DFT results

With DFT (PBE), we obtain for CaFe2HfO6 (R32, #155) (pressurized to 3 GPa) a DOS near E_F (about ±0.2 eV) of 0.456 states/eV per atom, a spin polarization P close to the Fermi level of -74.43 % and a largest on-site spin moment of 2.555 Bohr magnetons. Calculations on AsBr6Cs2Cu (P4/mmm, #123) with PET-OMat-S (machine-learned potential) yield a volume per atom of 32.3 Å^3/atom. Calculations on AuCo3La2Si4 (P-4m2, #115) with SevenNet-0 (machine-learned potential) (remark: without LO-TO splitting) yield a maximum zone-center phonon frequency (no LO-TO splitting) of 344 cm⁻¹. Calculations on ordered Ga0.75Al0.25N (Amm2, #38) with MACE-MPA-0 (machine-learned potential) yield a volume per atom of 11.4 Å^3/atom. With DFT (r2SCAN), we obtain for ordered Hf0.5Ti0.5GeO4 (Cm, #8) (remark: doubtful) a m_e* of 3.92 m₀. Calculations on PbS3SeSn3 (Immm, #71) with SevenNet-l3i5 (machine-learned potential) yield a G_Hill of 22.58 GPa, an E_VRH of 59.30 GPa, a frequency of the highest optical mode at Γ in the computed cell of 225.8 cm⁻¹, a total energy with respect to the P4/mmm-ordered phase of -7.050 meV per atom, a Voigt-Reuss-Hill Poisson ratio ν_VRH of 0.313 and a longitudinal sound velocity v_l (polycrystalline) of 3.760 km s⁻¹. With SevenNet-l3i5 (machine-learned potential), we obtain for Ge3O8Zr (Cm, #8) a formation energy from the elements of -1.89 eV per atom. With r2SCAN+D3(BJ)-ATM, we obtain for rutile hafnia a second-order elastic constant C33 of 491.8 GPa and a second-order elastic constant C44 of 109.7 GPa. Calculations on hexagonal close-packed lithium metal with DFT (PBEsol) yield a density ρ of 0.566 g cm⁻³ and a unit-cell edge length a of 3.068 Å. Measurements on it find a density of 0.544 g/cm³ (hcp, 78 K, X-ray diffraction) and a = 3.111 Å (β (A3, hcp), below 78 K). With DFT (PBEsol), we obtain for Cd6S5Te (P3m1, #156) (under biaxial strain of -2.25% in the (0001) plane, other dimensions fixed) a strain-induced change in total energy of 12.53 meV per atom and an average in-plane stress (tensile positive) of -3.223 GPa. Calculations on ThCr2Si2-type Ni2KSe2 (I4/mmm) with DFT (PBE) yield a volume per atom of 20.6 Å^3/atom. In the lab, it shows a volume of 20.49 Å³/atom (diffraction). With DFT (PBE), we obtain for ordered Co2Hf0.5Zr0.5Si2 (C2/m, #12) (ε_[001] = -0.75%, uniaxial) a DOS near E_F (about ±0.2 eV) of 0.514 states/eV per atom, a strain-induced change in total energy of 0.539 meV per atom and a uniaxial stress (tension positive) of -1.778 GPa. With SCAN, we obtain for Ga2InN3 (P-3m1) (on the lattice of Sc2InN3) (remark: doubtful) a DOS near E_F (about ±0.4 eV) of 0.056 states/eV per atom. With PET-OMat-S (machine-learned potential), we obtain for In5ScN6 (P31m) a volume per atom of 15.8 Å^3/atom. Calculations on Al9FeHg3Si5 (P-62m, #189) with DFT (PBE) yield a unit-cell edge length a of 6.845 Å and a c of 7.927 Å. With r2SCAN+SOC, we obtain for AgPt7 (Fm-3m, #225) a DOS near E_F (about ±0.2 eV) of 1.192 states/eV per atom.